Calculated properties

Formula, Space group, Theory, Density [g/cm3], Average distance from each atom to its closest neighbor [angstrom], Unit cell dimension a [angstrom], Average distance between Mn and its 12 nearest neighbours [angstrom], observed
MnRh, Pm-3m, GGA-PBEsol, 9.829, 2.587, 2.988, 2.721, a = 3.051 Å (diffraction)